Simulation summary

1. orthorhombic ZrSnGe2O8 (Cmmm): PBE volume 11.5 Å3/atom
2. cubic zirconium mononitride: LDA volume 11.6 Å3/atom [experimental value: volume 11.99 Å³/atom (diffraction)]
3. orthorhombic CoVSe4 (Cmmm), at 2.5 GPa: AM05 volume 18.1 Å3/atom
4. orthorhombic Fe2NiB3 (Cmcm), ε_biax = -3% in the (001) plane: PBE volume 7.7 Å3/atom
5. rhombohedral InBGaAl2As5 (R3m): GFN1-xTB (tight binding) volume 21.1 Å3/atom
6. trigonal CuBe2As2 (P-3m1): MACE-MPA-0 (machine-learned potential) volume 14.9 Å3/atom
7. Ga10P8SbAs (Pm): PET-MAD-S 1.6+D3(BJ) (machine-learned potential) volume 20.9 Å3/atom
8. InGa6Sb7 (R3m), +1% uniaxial strain along [11-20]: PBE volume 31.1 Å3/atom
9. monoclinic Mg2SnSiAs4 (C2): MACE-MPA-0 (machine-learned potential) volume 26.1 Å3/atom
10. orthorhombic W6Ir5Pt (Pmm2), at 5 GPa: r2SCAN volume 14.8 Å3/atom
11. BaFe2PBi (I4mm): PBEsol volume 20.7 Å3/atom
12. trigonal Pt2SSe2Te (P3m1): rev-vdW-DF2 volume 21.8 Å3/atom
13. AgAlTe2 (I-42d): SevenNet-l3i5+D3(BJ) (machine-learned potential) volume 30.1 Å3/atom [experimental value: volume 29.31 Å³/atom (diffraction)]
14. hexagonal Ba2CuTe3 (P-6): SevenNet-l3i5 (machine-learned potential) volume 48.3 Å3/atom
15. Ge3Sc2Se3Te3 (C2/m), +1.6% uniaxial strain along [001]: PET-OMat-S (machine-learned potential) volume 26.5 Å3/atom
16. AlInMnNi (P4/mmm), +1% biaxial strain in the (001) plane: LDA volume 13.5 Å3/atom